{"formula": "Ti2Pt3Si4", "sg": "Cmce", "xc": "r²SCAN", "reflectance at 450 nm [%]": 46, "reflectance at 550 nm [%]": 50, "reflectance at 633 nm [%]": 54, "reflectance at 650 nm [%]": 54}
{"formula": "LaAg8Al4", "sg": "I4/mmm", "xc": "r²SCAN", "average Bader volume per La atom [Å^3]": 21.8, "average Bader volume per Ag atom [Å^3]": 20.6, "average Bader volume per Al atom [Å^3]": 12.3}
{"formula": "Rb2CaNpO6", "sg": "Fm-3m", "xc": "r²SCAN", "Re(ε) at 633 nm": 4.2, "dielectric loss factor ε″ at 633 nm wavelength": 0.73}
{"formula": "Ca2Y3Si3O13", "sg": "P6_3/m", "xc": "r²SCAN", "EFG tensor eigenvalue Vzz for Si [×10²¹ V/m²]": -1.29, "asymmetry parameter of the electric field gradient at Si": 0.98}
{"formula": "RhAl4Ge", "sg": "I4_1/amd", "xc": "r²SCAN", "E_form [eV atom⁻¹]": -0.5}
{"formula": "Cs2KUF8", "sg": "I-4m2", "xc": "r2SCAN+U", "onset of opposite-spin states below the top of the valence band [eV]": 2.09, "width of the fully spin-polarized energy window above the CBM [eV]": 0.74}
{"formula": "C8H14O2N2", "sg": "P-1", "xc": "HSE06", "calculated band-gap energy [eV]": 6.2}
{"formula": "Al2SiTe", "sg": "I-42d", "xc": "r2SCAN+rVV10", "average Bader charge of Al [e]": 1.87, "average Bader charge of Si [e]": -2.30, "average Bader charge of Te [e]": -1.44}
{"formula": "Ba7Ca2Mn5O20", "sg": "R-3m", "xc": "r2SCAN+U", "average Bader charge of Ba [e]": 1.60, "average Bader charge of Ca [e]": 1.55, "average Bader charge of Mn [e]": 1.95, "average Bader charge of O [e]": -1.20}
{"formula": "Pd5AgGa3", "sg": "P63/mcm", "xc": "r²SCAN", "Fermi-level DOS projected onto Pd 4d orbitals (per eV per Pd atom)": 0.25, "Fermi-level DOS projected onto Ag 4d orbitals (per eV per Ag atom)": 0.066, "Fermi-level DOS projected onto Ga 4s orbitals (per eV per Ga atom)": 0.054, "Fermi-level DOS projected onto Ga 4p orbitals (per eV per Ga atom)": 0.40}
{"formula": "C12H14O10", "sg": "P-1", "xc": "r2SCAN+rVV10 shifted to the HSE06 gap", "threshold energy for direct absorption of 1 per micrometer [eV]": 4.18, "calculated energy difference ΔE (absorption onset minus band gap) [eV]": 0.01, "threshold energy for direct absorption of 10 per micrometer [eV]": 4.24, "α_direct at λ = 589 nm [per μm]": 0.00, "photovoltaic efficiency limit of a 0.5 μm film from direct optical transitions [%]": 0.0}
{"formula": "Yb4Mg4Fe3H22", "sg": "P-43m", "xc": "r²SCAN", "interband contribution to ε2 at 0.5 eV": 10, "interband contribution to ε2 at 0.75 eV": 6.5, "interband contribution to ε2 at 1 eV": 3.6, "interband contribution to ε2 at 1.25 eV": 1.8, "interband contribution to ε2 at 1.5 eV": 1.1, "interband contribution to ε2 at 2 eV": 1.9}
{"formula": "K2PbO2", "sg": "P-1", "xc": "r²SCAN", "closest Pb–O contact distance [angstrom]": 2.11, "closest K–O contact distance [angstrom]": 2.65}
{"formula": "CaYMgGa", "sg": "F-43m", "xc": "r²SCAN", "Fermi-level DOS projected onto Ca 3d orbitals (per eV per Ca atom)": 0.45, "Fermi-level DOS projected onto Y 4d orbitals (per eV per Y atom)": 0.75, "Fermi-level DOS projected onto Ga 4s orbitals (per eV per Ga atom)": 0.036, "Fermi-level DOS projected onto Ga 4p orbitals (per eV per Ga atom)": 0.092}
{"formula": "LaPd6Au6", "sg": "Immm", "xc": "r²SCAN", "Re(ε) at 633 nm": -4.3, "dielectric loss factor ε″ at 633 nm wavelength": 17}
{"formula": "ordered Na0.5Li0.5H", "sg": "R-3m", "xc": "r2SCAN + SOC", "spin-orbit-induced spin splitting in the valence band [meV]": 0.00, "k-linear spin-splitting coefficient of the valence band [eV Å]": 0.00, "spin-orbit-induced spin splitting in the conduction band [meV]": 0.00, "spin-splitting strength α in the conduction band [eV Å]": 0.00}
{"formula": "Li5YO4", "sg": "P2/m", "xc": "r²SCAN", "energy above the ground-state hull [meV atom⁻¹]": 39, "energy of cohesion [eV atom⁻¹]": 4.76, "mass per unit volume [g/cm^3]": 3.20}
{"formula": "SrCa2CuF8", "sg": "P-1", "xc": "r²SCAN", "elastic shear modulus [GPa]": 29.4, "Young modulus [GPa]": 75.9, "Poisson's ratio (μ)": 0.29, "mass per unit volume [g/cm^3]": 3.82, "hydrostatic bulk modulus [GPa]": 59.6, "universal anisotropic index": 0.69}
{"formula": "Y4Ta2In3C3", "sg": "C2/c", "xc": "r²SCAN", "DOS-weighted average of E − EF over occupied In 5p states [eV]": -2.26, "number of 2p electrons per carbon atom in filled states": 3.3, "DOS-weighted average of E − EF over occupied C 2p states [eV]": -3.09}
{"formula": "TiMoTe3F", "sg": "P3m1", "xc": "r2SCAN+rVV10", "hole effective mass in the ab plane [mₑ]": 0.83}
{"formula": "Ba2Mg4GaGe3", "sg": "P-4m2", "xc": "r²SCAN", "density of states at the Fermi level [per eV per atom]": 0.45}
{"formula": "Hf2CoCuGe2", "sg": "P3m1", "xc": "r²SCAN", "bulk resistivity times mean free path along the axis where the product is largest [×10⁻¹⁶ Ω m²]": 204}
{"formula": "sodium iron double tungstate", "sg": "P2/c", "xc": "HSE06", "calculated band-gap energy [eV]": 3.7, "experiment": "band gap 2.3 eV (powder, optical)"}
{"formula": "Ti3Mn4P4", "sg": "Immm", "xc": "r²SCAN", "elastic shear modulus [GPa]": 94.1, "Young modulus [GPa]": 227, "Poisson's ratio (μ)": 0.20, "mass per unit volume [g/cm^3]": 5.62, "hydrostatic bulk modulus [GPa]": 127, "universal anisotropic index": 0.11}